Calculated properties

Compound  Space group  System  Method  Remark  Result  observed
R8 Si  #148  (0001) in-plane biaxial strain of -2%  DFT-PBEsol  -  atomic volume 18 Å3/atom  unstrained Si (Fd-3m): volume = 20.02 Å³/atom (300 K, diffraction)
TaSi4C5  P3m1  -0.75% biaxial strain in the (0001) plane  r2SCAN+rVV10  -  calculated energy band gap 0.0 eV  -
B2 RuSi  -  same cell size and shape as RuAl  DFT-PBEsol  -  K0 200 GPa  -
PbNb2O6  #146  (0001) in-plane biaxial strain of +0.5%  DFT-PBE  -  atomic volume 14 Å3/atom  unstrained PbNb2O6 (R3m): volume = 13.62 Å³/atom (diffraction)
SnF4  #139  (001) in-plane biaxial strain of +1.6%  r2SCAN+D3(BJ)  -  unit-cell edge length a 4.137 Å; crystallographic density Dx 4.912 g cm⁻³; ⟨dNN⟩ 1.965 Å; distance from F to its farthest first-shell neighbor 2.069 Å  unstrained SnF4 (I4/mmm): density = 4.78 g/cm³ (292 K); unstrained SnF4 (SnF4 type, I4/mmm): a = 4.048, c = 7.93 Å
Ta2Nb3P5  C2/m  -  PET-OMat-S (machine-learned potential)  -  atomic volume 17 Å3/atom  -
2H-SiC  P63mc  -2% biaxial strain in the (11-20) plane  MEAM (force field)  -  E(ε) − E(0) 13.81 meV/atom; mean in-plane stress σ∥ (positive = tensile) -10.86 GPa  -
Hg2GeSe4  #42  -  PET-OMAD-S (machine-learned potential)  -  energy relative to the I-4 ordering 18.57 meV/atom  -
GaSbSe3  -  free-standing 2D crystal  RPBE  doubtful  E_vac − E_VBM 5.1 eV  -
GeSb2Te4  -  free-standing 2D crystal  rSCAN  -  calculated smallest valence-to-conduction band gap at the same k-point 0.610 eV  -
ScGaAlN3  I4mm  -1% biaxial strain in the (001) plane  DFT-HSE06  -  calculated smallest valence-to-conduction band gap at the same k-point 1.957 eV  -
Bi2InGaO6  P-6m2  -  SevenNet-0 (machine-learned potential)  -  formation enthalpy -1.4 eV atom⁻¹  -